First-principles data

CaMnCl6 (C2)
functional: r²SCAN+rVV10
lattice parameter a: 6.464 angstrom
b lattice parameter: 11.24 angstrom
lattice parameter c: 6.065 angstrom
ρ_calc: 2.487 g/cm³
mean nearest-neighbour distance: 2.333 angstrom
conventional unit cell angle β: 111.2 deg

Sc2InN3 (P-3m1), uniaxially strained by +0.5% along [0001]
functional: DFT-r2SCAN
lattice parameter a: 3.237 angstrom
lattice parameter c: 7.878 angstrom
ρ_calc: 5.733 g/cm³
mean nearest-neighbour distance: 2.268 angstrom
minimum first-shell coordination distance d_min of In: 2.321 angstrom
d_max from In to its first coordination shell: 2.321 angstrom

ruthenium tetroxide (RuO4) (I-42m), at 3 GPa
functional: HSE06+D3
lattice parameter a: 4.227 angstrom
lattice parameter c: 7.792 angstrom
ρ_calc: 3.937 g/cm³
mean nearest-neighbour distance: 1.667 angstrom
minimum first-shell coordination distance d_min of Ru: 1.667 angstrom
d_max from Ru to its first coordination shell: 1.667 angstrom
observed: RuO4 (monoclinic, C2/c) at ambient pressure: density = 3.29 g/cm³ (298 K)

NaLiBe2Sb2 (P-3m1)
functional: DFT-PBEsol
lattice parameter a: 4.129 angstrom
lattice parameter c: 7.886 angstrom
ρ_calc: 4.158 g/cm³
mean nearest-neighbour distance: 2.628 angstrom
minimum first-shell coordination distance d_min of Be: 2.478 angstrom
d_max from Be to its first coordination shell: 2.788 angstrom

D022 TaNi3
functional: DFT-r2SCAN
lattice parameter a: 3.598 angstrom
lattice parameter c: 7.419 angstrom
ρ_calc: 12.35 g/cm³
mean nearest-neighbour distance: 2.544 angstrom
observed: a = 3.627, c = 7.455 Å (diffraction)

half-Heusler HfPtGe, +1.6% isotropic strain within the (111) plane
functional: DFT-r2SCAN
lattice parameter a: 6.169 angstrom
ρ_calc: 12.63 g/cm³
mean nearest-neighbour distance: 2.637 angstrom
minimum first-shell coordination distance d_min of Ge: 2.632 angstrom
d_max from Ge to its first coordination shell: 2.684 angstrom
(111) out-of-plane strain: -1.184 %

FeB-type titanium monoboride
functional: DFT-r2SCAN
lattice parameter a: 6.111 angstrom
b lattice parameter: 3.049 angstrom
lattice parameter c: 4.562 angstrom
ρ_calc: 4.585 g/cm³
mean nearest-neighbour distance: 2.081 angstrom
observed: a = 6.14, b = 3.06, c = 4.57 Å (polycrystal, Debye-Scherrer X-ray powder diffraction, on the paper's own axes), density = 4.56 g/cm³ (orthorhombic, theoretical density)

BaMnGe (P4/nmm), at 2 GPa
functional: DFT-PBEsol
lattice parameter a: 3.947 angstrom
lattice parameter c: 9.671 angstrom
ρ_calc: 5.840 g/cm³
mean nearest-neighbour distance: 2.684 angstrom
minimum first-shell coordination distance d_min of Ba: 3.236 angstrom
d_max from Ba to its first coordination shell: 3.236 angstrom
observed: BaMnGe (P4/nmm) at ambient pressure: a = 4.507 Å (powder, neutron diffraction at low temperature)

RhAl5 (I4/mcm)
functional: DFT-r2SCAN
lattice parameter a: 6.387 angstrom
lattice parameter c: 9.668 angstrom
ρ_calc: 4.005 g/cm³
mean nearest-neighbour distance: 2.557 angstrom

SrPtP (P-6m2)
functional: DFT-r2SCAN
lattice parameter a: 4.097 angstrom
lattice parameter c: 4.543 angstrom
ρ_calc: 7.888 g/cm³
mean nearest-neighbour distance: 2.670 angstrom

LuCoIrGe2 (I-4m2)
functional: DFT-r2SCAN
lattice parameter a: 3.992 angstrom
lattice parameter c: 10.16 angstrom
ρ_calc: 11.71 g/cm³
mean nearest-neighbour distance: 2.525 angstrom
minimum first-shell coordination distance d_min of Co: 2.386 angstrom
d_max from Co to its first coordination shell: 2.386 angstrom

beta-SrCN2 (R-3m)
functional: DFT-PBEsol
lattice parameter a: 3.946 angstrom
lattice parameter c: 15.07 angstrom
ρ_calc: 3.130 g/cm³
mean nearest-neighbour distance: 1.580 angstrom
minimum first-shell coordination distance d_min of N: 1.237 angstrom
d_max from N to its first coordination shell: 1.237 angstrom
observed: a = 3.973, c = 15.028 Å (293 K, diffraction)

ZnGa4P4S (R3m), +0.5% biaxial strain in the (11-20) plane
functional: DFT-r2SCAN
lattice parameter a: 3.860 angstrom
lattice parameter c: 47.42 angstrom
ρ_calc: 4.089 g/cm³
mean nearest-neighbour distance: 2.342 angstrom
minimum first-shell coordination distance d_min of S: 2.322 angstrom
d_max from S to its first coordination shell: 2.399 angstrom

SrCaI4 (Cmmm)
functional: DFT-r2SCAN
lattice parameter a: 10.72 angstrom
b lattice parameter: 10.73 angstrom
lattice parameter c: 4.791 angstrom
ρ_calc: 3.828 g/cm³
mean nearest-neighbour distance: 3.171 angstrom
mean bond length at the Sr site for 6-fold coordination: 3.277 angstrom

KScO2 (R3m)
functional: DFT-r2SCAN
lattice parameter a: 3.210 angstrom
lattice parameter c: 18.57 angstrom
ρ_calc: 3.489 g/cm³
mean nearest-neighbour distance: 2.285 angstrom
observed: KScO2 (α-NaFeO2 type, R-3m): density = 3.46 g/cm³ (powder)

In3GaSe3S (R3m), at 2 GPa
functional: r²SCAN+D3(BJ)
lattice parameter a: 3.866 angstrom
lattice parameter c: 48.03 angstrom
ρ_calc: 5.474 g/cm³
mean nearest-neighbour distance: 2.548 angstrom
minimum first-shell coordination distance d_min of Ga: 2.486 angstrom
d_max from Ga to its first coordination shell: 2.587 angstrom

LuSc3In4 (I4/mmm)
functional: DFT-r2SCAN
lattice parameter a: 6.546 angstrom
lattice parameter c: 8.541 angstrom
ρ_calc: 6.979 g/cm³
mean nearest-neighbour distance: 3.149 angstrom

ordered Sn0.25Ge0.125Si0.625 (P-42m)
functional: DFT-r2SCAN
lattice parameter a: 5.734 angstrom
lattice parameter c: 5.781 angstrom
ρ_calc: 3.935 g/cm³
mean nearest-neighbour distance: 2.445 angstrom
minimum first-shell coordination distance d_min of Sn: 2.564 angstrom
d_max from Sn to its first coordination shell: 2.564 angstrom

ordered Ba2Zn0.5Cd0.5 (Cmmm)
functional: DFT-r2SCAN
lattice parameter a: 5.974 angstrom
b lattice parameter: 15.39 angstrom
lattice parameter c: 5.974 angstrom
ρ_calc: 4.397 g/cm³
mean nearest-neighbour distance: 3.569 angstrom
minimum first-shell coordination distance d_min of Ba: 3.568 angstrom

V4FeW3 (Im-3m)
functional: DFT-r2SCAN
lattice parameter a: 6.040 angstrom
ρ_calc: 12.22 g/cm³
mean nearest-neighbour distance: 2.615 angstrom
minimum first-shell coordination distance d_min of V: 2.615 angstrom
d_max from V to its first coordination shell: 2.615 angstrom

SrIrCuZn (R3m)
functional: DFT-PBEsol
lattice parameter a: 4.298 angstrom
lattice parameter c: 15.56 angstrom
ρ_calc: 8.180 g/cm³
mean nearest-neighbour distance: 2.594 angstrom

Rb3AuI2 (I4/mmm)
functional: DFT-HSE06
lattice parameter a: 5.214 angstrom
lattice parameter c: 22.07 angstrom
ρ_calc: 3.914 g/cm³
mean nearest-neighbour distance: 3.647 angstrom

SnGeO4 (Cmmm), +3% biaxial strain in the (001) plane
functional: DFT-r2SCAN
lattice parameter a: 6.630 angstrom
b lattice parameter: 6.747 angstrom
lattice parameter c: 2.995 angstrom
ρ_calc: 6.329 g/cm³
mean nearest-neighbour distance: 1.953 angstrom
minimum first-shell coordination distance d_min of Ge: 1.935 angstrom

Al2TeSe4 (I4/m)
functional: DFT-r2SCAN
lattice parameter a: 7.688 angstrom
lattice parameter c: 6.365 angstrom
ρ_calc: 4.392 g/cm³
mean nearest-neighbour distance: 2.473 angstrom
minimum first-shell coordination distance d_min of Te: 2.840 angstrom
d_max from Te to its first coordination shell: 2.840 angstrom